Calculated properties

Compound & Space group & Case & Functional & Remark & Result & experiment \\
\hline
LuNi & Cmcm & - & DFT-r2SCAN & - & rms Fermi velocity 5.00 10⁵ m/s; ω$_{p}$,a 4.74 eV; plasma frequency along the b axis 3.59 eV; ω$_{p}$ (E ∥ c) 5.53 eV & - \\
Sr3PdO4 & Pmmm & - & DFT-r2SCAN & - & magnetic moment 0.00 Bohr magnetons per atom & - \\
CrFe$_{7}$Mo$_{12}$O$_{48}$ & P1 & - & r²SCAN+U & the magnetic order is undecided & magnetic moment 0.03 Bohr magnetons per atom & - \\
Th3Ni3Sb4 & I-43d & - & DFT-r2SCAN & - & density ρ 10.15 g cm⁻³; E$_{hull}$ (compound itself excluded from the hull) -184 meV/atom; atomization energy per atom 5.20 eV/atom & - \\
CoSn$_{2}$ & I4/mcm & (101) surface & DFT-r2SCAN & - & WF 4.33 eV & - \\
Al$_{2}$Te$_{4}$Zn & Pmn2$_{1}$ & - & DFT-r2SCAN & - & density ρ 4.79 g cm⁻³; E$_{hull}$ (compound itself excluded from the hull) 9 meV/atom; atomization energy per atom 3.10 eV/atom & Al2Te4Zn (defect chalcopyrite (uncertain), I-4): density = 4.95 g/cm³ \\
Ac$_{2}$CaTe$_{6}$Zr & P2$_{1}$/c & (11-2) surface & r²SCAN+rVV10 & - & E$_{surf}$ 0.58 J/m2 & - \\
Cd$_{4}$GeMg$_{4}$Se$_{16}$Zn$_{7}$ & I-4 & - & HSEsol & - & magnetic moment 0.00 Bohr magnetons per atom & - \\
Dy$_{2}$O$_{2}$S & P-3m1 & - & DFT-r2SCAN & - & electronic part of the relative permittivity at the r²SCAN level 4.78 & - \\
Li$_{2}$NiSb$_{2}$Zn & F-43m & - & DFT-r2SCAN & - & formation enthalpy -0.39 eV/atom & - \\
AlS$_{2}$ScTe & C2/m & - & HSE06+D3 & - & volume 23.9 Å³/atom & - \\
HO$_{2}$Sc & I4/m & - & DFT-r2SCAN & - & bulk modulus K 85 GPa & HO2Sc (Pnma): bulk modulus = 101 GPa (powder, in situ X-ray diffraction to 4.12 GPa) \\
Ag$_{7}$As$_{16}$BeIn$_{23}$Se$_{16}$Zn & P1 & - & HSEsol & - & magnetic moment 0.00 Bohr magnetons per atom & - \\
Ge$_{15}$PbSb$_{32}$Zn$_{16}$ & P-4 & - & HSEsol & - & formation enthalpy -0.04 eV/atom & - \\
IrOsY & Amm2 & (111) surface & DFT-r2SCAN & - & E$_{surf}$ 2.16 J/m2 & - \\
B$_{36}$TmV$_{17}$ & P6/mmm & - & DFT-r2SCAN & - & density ρ 5.51 g cm⁻³; E$_{hull}$ (compound itself excluded from the hull) 25 meV/atom; DOS(E$_{F}$) 0.38 per eV per atom & - \\
LaSScSe$_{2}$ & Pnma & - & DFT-r2SCAN & - & magnetic moment 0.00 Bohr magnetons per atom & - \\
AsCa$_{2}$Cd$_{2}$Ge$_{2}$LaO$_{12}$ & Ibca & - & r²SCAN+U, scaled to measurement & - & photoluminescence (PL) emission energy of divalent manganese from r2SCAN with a Hubbard U correction 1.74 eV & - \\
InN$_{6}$Re$_{3}$ & P6$_{3}$22 & elements: metals & DFT-r2SCAN & - & ΔE for the lowest-energy site swap of two unlike atoms 9.17 eV & - \\
GeLi$_{2}$Se$_{3}$ & Cmc2$_{1}$ & - & the study of doping limits (r²SCAN, against HSE06's band edges) & - & n-type Fermi-level limit below E$_{C}$ 0.49 eV & - \\
Cd$_{3}$Na$_{14}$O$_{20}$Sb$_{4}$ & P-1 & - & DFT-r2SCAN & - & density ρ 4.82 g cm⁻³; E$_{hull}$ (compound itself excluded from the hull) 23 meV/atom; atomization energy per atom 3.79 eV/atom & - \\
Ca2Ni5O12 & P-1 & - & r²SCAN+U & - & formation enthalpy -1.31 eV/atom & - \\
GaO$_{4}$V & Cmcm & Va$_{O}$ (q = 0) defect, O-rich & DFT-r2SCAN & - & defect formation enthalpy ΔH$_{f}$ 4.97 eV & - \\
MoTeTi & P4/nmm & - & rev-vdW-DF2 & - & volume 19.9 Å³/atom & - \\
C$_{4}$MoV$_{4}$ & P2$_{1}$/c & - & DFT-r2SCAN & - & formation enthalpy -0.54 eV/atom & - \\
Al$_{2}$MgSe$_{4}$ & R-3m & - & HSE06+D3 & - & formation enthalpy -1.10 eV/atom & - \\
BrH$_{2}$Sc & Pca2$_{1}$ & Vac$_{Sc}$ (q = 0) defect & DFT-r2SCAN & - & total magnetic moment change ΔM upon vacancy formation 1 μB & - \\
NiO$_{6}$WZn & P4$_{2}$nm & - & r²SCAN+U & - & volume 10.1 Å³/atom & - \\
Cs$_{3}$I$_{9}$Y$_{2}$ & C2/c & - & PBEsol, at the excited state's structure & - & depth of the Ce³⁺ 5d level below the conduction band minimum 0.96 eV & - \\
TaO(AsO4) & P21/c & neutral O vacancy, O-rich & DFT-r2SCAN & - & defect formation enthalpy ΔH$_{f}$ 2.39 eV & - \\
N$_{19}$Ta$_{20}$ & R-3m & compare: mixture & PBEsol against the same mixture relaxed again & - & ΔE vs. competing-phase mixture (PBEsol) 31 meV/atom & - \\
AlGaNi$_{3}$Si$_{4}$ & Imm2 & (051) surface, no spin & DFT-r2SCAN & - & E$_{surf}$ 1.56 J/m2 & - \\